1. In₂SnTe (#122): DFT-HSE06 calculated minimum direct energy gap 0.23 eV, calculated band gap with SOC 0.00 eV
2. CrO2 (Pnma), (101) surface: DFT-r2SCAN Ead of H using r²SCAN -1.799 eV
3. half-Heusler YbNiBi (100) surface: r2SCAN+rVV10 surface energy 1.22 J/m2
4. 2H-LiNbS₂: DFT-HSE06 calculated minimum direct energy gap 1.95 eV, calculated band gap with SOC 1.14 eV
5. Sc₆Mg₂N (100) surface (#225): DFT-r2SCAN surface energy 1.24 J/m2
6. La2Co2Ga (Immm): DFT-r2SCAN formation energy per atom -0.20 eV/atom
7. Cu₂ZnSiTe₂Se₂ (#5), Bi on the Si site (Bi_Si): the study of a defect (r2SCAN, against HSE06's band edges) mid-gap defect formation energy in the most favourable chemical-potential limit 1.25 eV
8. CsCl-type zirconium cobalt (110) surface: DFT-r2SCAN (remark: on (110), nearest to Co and Zr) E_ads(dissociated H₂O, adjacent fragments, r2SCAN) -3.23 eV
9. calcium gallogermanate (Ca₃Ga₂Ge₄O₁₄) (#5): DFT-r2SCAN cell volume per atom 12.2 A^3/atom
10. ThCr₂Si₂C (101) surface (#123), spin polarisation off: DFT (LDA) electron work function 4.48 eV
11. Ag₂S₃ (001) surface (#43): DFT-r2SCAN surface energy 0.22 J/m2
12. PaCr₂B₆ (#71): DFT-r2SCAN net magnetization 0.00 μB/atom
13. GdGa₆ (#125): r2SCAN, with faces that a learned potential relaxed and DFT didn't E_f (5 nm NP, from slabs relaxed by MLIP, not DFT) -0.187 eV/atom
14. mercury peroxide (HgO₂) (#12): DFT-HSE06 calculated band-gap energy 2.08 eV
15. HgZn₃Te₄ (#31): DFT-r2SCAN G-modulus 21 GPa, Young's modulus 56 GPa
16. NaZnAs (#129): r2SCANh net magnetization 0.00 μB/atom
17. Ni₂Zn₁₃ (#2): DFT-r2SCAN ρ_calc 7.79 g/cc, signed distance to the hull of all other phases (positive above) 64 meV per atom, cohesive energy (E_coh) 1.96 eV/atom, DOS at the Fermi level 0.26 per eV per atom
18. half-Heusler MgPdSb (F-43m), (110) surface: DFT-r2SCAN Ead of H using r²SCAN -0.15 eV
19. HfTi₂N₃ (103) surface (#71): DFT-r2SCAN Ead of F using r²SCAN -2.61 eV
20. Nb₂NiAs (001) surface (#11), spin polarisation off: DFT-r2SCAN surface energy 2.12 J/m2
21. NbCoRu (P63/mmc): DFT-r2SCAN calculated band-gap energy 0.00 eV
22. HgIn4Te3 (P2/c): r2SCAN+rVV10 cell volume per atom 29.4 A^3/atom
23. Hg₄CdTeSe₄ (#82): DFT-HSE06 net magnetization 0.00 μB/atom
24. scotlandite (lead sulfite): DFT-HSE06 cell volume per atom 15.0 A^3/atom [lab value: volume 14.77 Å³/atom (diffraction)]